Simulation summary

Cs2HfBr5I (I4mm), +2% biaxial strain in the (110) plane | DFT (LDA) | calculated band gap: 2.6 eV
La2PbHfO6 (R3) | hybrid DFT (HSE06) | calculated smallest direct gap: 4.267 eV | median energy of the optical transitions: 9.022 eV
Mg2Pb2SnSe5 (I4/mmm) | hybrid DFT (HSE06) | calculated band gap: 0.6 eV
Cd2Hg2Zn4SeS7 (Pm) | DFT (r2SCAN) | lattice constant a: 6.932 Å | lattice constant b: 4.003 Å | lattice constant c: 13.43 Å | density: 5.387 g/cm³ | mean distance to the nearest neighbour: 2.393 Å | β of the conventional cell: 99.90 °
ZnTiF6 (Fm-3m) | AM05 | bulk modulus: 91 GPa
TlSiTe3 (C2/m) | rev-vdW-DF2 | density of states within about 0.2 eV of the Fermi level: 0.554 states/eV per atom
Pb2AlNbO6 (Fm-3m) | DFT (LDA) | calculated smallest direct gap: 2.570 eV
ZrCu4Ga (F-43m) | DFT (PBEsol) | density of states within about 0.2 eV of the Fermi level: 0.646 states/eV per atom | shear modulus (Hill average): 22.65 GPa | Young's modulus (Hill average): 64.66 GPa | elastic constant C11: 152.5 GPa | elastic constant C12: 146.7 GPa | elastic constant C44: 62.21 GPa
Pb2ZrTaO6 (Fm-3m) | DFT (PBEsol) | lowest optical phonon at the zone centre (negative if imaginary): -79.42 cm⁻¹
Sr2YFe3O9 (P-3m1) | TM | net magnetic moment: 0.7 μB per atom
chalcopyrite CuGaTe2, +1% [110] uniaxial strain, lateral dimensions fixed | DFT (PBEsol) | energy relative to the unstrained cell: 0.810 meV/atom | uniaxial stress, positive in tension: 0.962 GPa | hole mass (harmonic mean over directions): 0.097 m_e [experimental value: CuGaTe2 (I-42d): hole mass 0.65 m_e (powder, doped, 300 K, density-of-states mass from measured Seebeck and Hall data)]
full-Heusler ZrCo2Ga (Fm-3m) | PBEsol+DMFT | largest lasting moment of a d shell in the paramagnet: 0.394 μB | largest instantaneous moment of a d shell: 1.440 μB | mass enhancement of the quasiparticles: 1.751
SrO2 (I4/mmm), P = 3 GPa | MVS | mean electron effective mass: 0.58 electron masses
Cr3W3Ge2 (R32), in the V3Cr3Ge2 lattice | DFT (r2SCAN) | mean distance to the nearest neighbour: 2.369 Å | mean distance from the W site to its 14 nearest neighbours: 2.695 Å
Mo2CrNbN4 (P-3m1) | MACE-MPA-0 (machine-learned potential) (remark: without LO-TO splitting) | highest zone-center phonon frequency: 582 cm⁻¹
Ne (Fm-3m) | HSE06+D3 (remark: doubtful: two programs disagree under rVV10) | volume: 18 Å³ per atom